Formula & Symmetry & Theory & Remark & Result & measured \\
\hline
tetragonal thallium indium selenide Tl$_3$In$_5$Se$_8$ & P422 & HSE06 hybrid DFT & - & computed least direct gap 0.85 eV & - \\
orthorhombic cesium copper hafnium selenide CsCuHfSe$_3$ & Cmcm & HSE06 hybrid DFT & - & computed least direct gap 1.17 eV & band gap = 1.2 eV (powder, diffuse reflectance) \\
rhombohedral mercury(II) arsenate & R$\bar{3}$m & HSE06 hybrid DFT & - & computed least direct gap 1.42 eV & - \\
Cu2CdSiTe2Se2 & C2 & HSE06 hybrid DFT & - & computed least direct gap 1.36 eV & - \\
LiBiPd2O4 & P4/nmm & HSE06 hybrid DFT & - & computed least direct gap 2.25 eV; density 7.78 g/cm³; energy above competing phases -46 meV/atom & - \\
monoclinic strontium titanium oxide Sr$_2$Ti$_3$O$_8$ & C2/m & r2SCAN meta-GGA & - & computed least direct gap 3.40 eV & - \\
BaCuScTe3 & Cmcm & HSE06 hybrid DFT & - & computed least direct gap 1.27 eV & - \\
orthorhombic PtGeS & Pca2$_1$ & r2SCAN meta-GGA & - & computed least direct gap 1.60 eV & - \\
Pb2Ti3O8 & P21/m & r²SCANh & - & computed least direct gap 3.63 eV; computed band gap with spin-orbit coupling 3.71 eV; density 6.20 g/cm³; energy above competing phases 66 meV/atom & - \\
orthorhombic Ga$_2$GeO$_5$ & Pnnm & HSE06 hybrid DFT & - & computed least direct gap 4.48 eV & - \\
rhombohedral magnesium gallium selenide Mg$_3$Ga$_2$Se$_6$ & R3 & HSE06 hybrid DFT & - & computed least direct gap 2.40 eV & - \\
tetragonal calcium peroxide & I4/mmm & r²SCAN+rVV10 & - & computed least direct gap 3.61 eV & - \\
cubic cadmium zinc telluride CdZn$_3$Te$_4$ & P$\bar{4}$3m & HSE06 hybrid DFT & - & computed least direct gap 2.04 eV & - \\
chalcopyrite-type zinc germanium phosphide & - & HSE06 hybrid DFT & - & computed least direct gap 2.06 eV; computed band gap with spin-orbit coupling 1.92 eV; density 4.13 g/cm³; energy above competing phases -36 meV/atom & smallest direct gap = 2.34 eV (chalcopyrite, 298 K, at Gamma), band gap = 2.2 eV (chalcopyrite, 298 K), density = 4.162 g/cm³ (single crystal) \\
SnO(SO4) & C2/c & HSE06 hybrid DFT & - & computed least direct gap 5.03 eV & - \\
starovaite (KCu$_5$V$_3$O$_{13}$) & - & r²SCAN+U & - & computed least direct gap 1.84 eV & - \\
orthorhombic silver cadmium indium selenide AgCd$_2$InSe$_4$ & Pmn2$_1$ & HSE06 hybrid DFT & - & computed least direct gap 1.29 eV & - \\
Sc6MoO12 & R-3 & r²SCAN+rVV10 & - & computed least direct gap 2.93 eV & - \\
monoclinic rubidium cadmium tin phosphide Rb$_2$Cd$_3$SnP$_4$ & Cm & HSEsol & - & computed least direct gap 0.10 eV; computed band gap with spin-orbit coupling 0.10 eV; density 4.73 g/cm³; energy above competing phases 0 meV/atom & - \\
Gd2Ni2O5 & Ima2 & r²SCAN+U & - & computed least direct gap 1.65 eV & - \\
monoclinic Ag$_2$CdSnSeS$_3$ & Cm & HSE06 hybrid DFT & - & computed least direct gap 1.11 eV & - \\
monoclinic samarium disilicate & P2$_1$/c & HSE06 hybrid DFT & 4f levels left out & computed least direct gap 6.50 eV & - \\
monoclinic yttrium oxytelluride & C2/c & HSE06 hybrid DFT & - & computed least direct gap 2.75 eV; computed band gap with spin-orbit coupling 2.20 eV; density 5.80 g/cm³; energy above competing phases -105 meV/atom & - \\
monoclinic silver cadmium aluminum telluride AgCdAlTe$_3$ & Cm & HSE06 hybrid DFT & - & computed least direct gap 1.34 eV & - \\